DFT results

[PET-MAD-S 1.6+D3(BJ) (machine-learned potential)] C₆H₆IAs [P2₁/m] (remark: without LO-TO splitting): ω_max(Γ) = 3161 cm^-1
[r2SCAN] Sn3As4 [P-43m], at 1 GPa (remark: without LO-TO splitting): ω_max(Γ) = 228 cm^-1
[PBEsol] Hf₂CAs [P6₃/mmc] (remark: without LO-TO splitting): ω_max(Γ) = 539 cm^-1
[PBEsol] LaSO [Cmce], [100]–[001] shear strain: +3.6% (remark: without LO-TO splitting): ω_max(Γ) = 502 cm^-1 [experiment: unstrained LaSO (Cmce): highest zone-centre phonon = 498 cm⁻¹ (powder, Raman)]
[PET-OMAD-S (machine-learned potential)] Sc₅RhAg₄ [P4/mmm] (remark: without LO-TO splitting): ω_max(Γ) = 253 cm^-1
[HSE06] Na₂CaGe [Fm3̄m] (remark: without LO-TO splitting): ω_max(Γ) = 199 cm^-1
[EAM (force field)] Co2Ag2Cu3 [I4mm] (remark: without LO-TO splitting): ω_max(Γ) = 257 cm^-1
[EAM (force field)] Ni₅CoPd₃Pt [Pmm2] (remark: without LO-TO splitting): ω_max(Γ) = 271 cm^-1
[PET-OMat-S (machine-learned potential)] BaMgAu₂As₂ [P3̄m1] (remark: without LO-TO splitting): ω_max(Γ) = 197 cm^-1
[PET-OMat-S (machine-learned potential)] Rb₂InBiBr₆ [Fm3̄m] (remark: without LO-TO splitting): ω_max(Γ) = 153 cm^-1
[EAM (force field)] Ag₃Ni [P4/mmm] (remark: without LO-TO splitting): ω_max(Γ) = 207 cm^-1
[PBEsol] Ba₂SrCdTe₄ [P2/m] (remark: without LO-TO splitting): ω_max(Γ) = 141 cm^-1
[Stillinger-Weber (force field)] CdHg4SeTe4 [Imm2] (remark: without LO-TO splitting): ω_max(Γ) = 227 cm^-1
[MACE-MPA-0 (machine-learned potential)] Ga₅B₂P₄Sb₃ [R3m] (remark: without LO-TO splitting): ω_max(Γ) = 467 cm^-1
[vdW-DF2] Sr2PdLi [P4/mmm] (remark: without LO-TO splitting): ω_max(Γ) = 220 cm^-1
[r2SCAN] hanawaltite (Hg₇O₃Cl₂), (001) in-plane biaxial strain of +2% (remark: without LO-TO splitting): ω_max(Γ) = 546 cm^-1